Simulation summary

| compound | symmetry | case | experimental value | functional | remark | result |
|---|---|---|---|---|---|---|
| tetragonal bismuth oxychloride | P4/nmm | temperature: 300, mass of: Cl, mass: 126.9 | - | Boltzmann equation in r²SCAN+rVV10, with Cl's mass set to 126.9 | - | mean lattice thermal conductivity at 300 K by the Boltzmann equation in r2SCAN, with one element's mass changed 3.92 W/(m K); lattice thermal conductivity in its best direction at 300 K by the Boltzmann equation in r2SCAN, with one element's mass changed 5.29 W/(m K); lattice thermal conductivity in its worst direction at 300 K by the Boltzmann equation in r2SCAN, with one element's mass changed 1.17 W/(m K); ratio of the best direction's lattice thermal conductivity to the worst's at 300 K by the Boltzmann equation in r2SCAN, with one element's mass changed 4.52; mean lattice thermal conductivity with one isotope of each element at 300 K by the Boltzmann equation in r2SCAN, with one element's mass changed 3.96 W/(m K); mean width of the phonons, as a share of their frequency, at 300 K by the Boltzmann equation in r2SCAN, with one element's mass changed 3.00 % |
| Ga2 O9 Y4 | P2₁/c | - | - | HSE06 | - | calculated least direct gap 5.33 eV |
| Mo1 N2 Zr1 | P6₃/mmc | - | - | r²SCAN | - | density 8.20 g/cm³; energy above competing phases 343 meV/atom; cohesive energy 6.16 eV/atom; states at Fermi level 0.26 per eV per atom |
| orthorhombic strontium stannate | Pnma | - | thermal conductivity 4.5 W/(m K) (polycrystal, 295 K) | r²SCAN | - | lattice thermal conductivity along a at 300 K by the Boltzmann equation in r2SCAN 4.96 W/(m K); lattice thermal conductivity along b at 300 K by the Boltzmann equation in r2SCAN 5.03 W/(m K); lattice thermal conductivity along c at 300 K by the Boltzmann equation in r2SCAN 4.81 W/(m K); free path beyond which half of the heat is carried at 300 K by the Boltzmann equation in r2SCAN 28.3 nm; mean lattice thermal conductivity with one isotope of each element at 300 K by the Boltzmann equation in r2SCAN 4.97 W/(m K); share of the heat-carrying phonons' scattering that is by four-phonon collisions at 300 K by the Boltzmann equation in r2SCAN 10.3 % |
| Lu5Ge4 | Cmce | - | - | r²SCAN | - | phonon-limited resistivity at 300 K along the best direction 46.19 μΩ cm |
| Cu2ZnSiS4 | Pmn21 | - | - | r²SCAN | - | electronic permittivity by r2SCAN 6.72 |
| C1 Co2 Nd2 Si1 | Immm | - | - | r²SCAN | - | shear modulus 40 GPa; Young's modulus 106 GPa |
| perovskite thulium cobaltite | - | - | - | HSE06 | 4f levels left out | calculated band gap 3.25 eV |
| Y2CuGe4O12 | P-1 | - | - | r²SCAN | the magnetic order is undecided | net magnetic moment 0.05 μB/atom |
| K₂Ti₂O₅ (potassium dititanate) | C2/m | - | - | HSE06 | - | calculated band gap 5.05 eV |
| Co4 Fe5 Ge1 | C2/m | - | - | r²SCAN | - | ratio of the second-greatest to the greatest of the three principal plasma energies 0.98; share of sunlight that a flat surface absorbs 39 %; transmittance of daylight through a film 10 nm thick 22 %; plasmonic quality −ε1/ε2 at 633 nm 0.07; reflectance at 633 nm 56 %; contrast of the reflectance between polarisations at 633 nm 1 points |
| C2 Ga1 Ti4 | Cmcm | - | - | r²SCAN | - | shear modulus 120.6 GPa; Young's modulus 295 GPa |
| Se4 Ti5 | I4/m | - | - | r²SCAN | - | density 5.55 g/cm³; energy above competing phases -16 meV/atom; cohesive energy 4.90 eV/atom; states at Fermi level 0.48 per eV per atom |
| Ga1 Na1 Te2 | I4/mcm | - | - | DD-RSH-CAM with spin-orbit coupling | - | calculated band gap 1.00 eV |
| Al1 Sb1 Te1 Zn1 | Pmn2₁ | - | - | HSE06 | - | calculated band gap 2.14 eV |
| LaY5Cu4 | P4/m | (100) surface | - | r²SCAN | - | surface energy 1.08 J/m2 |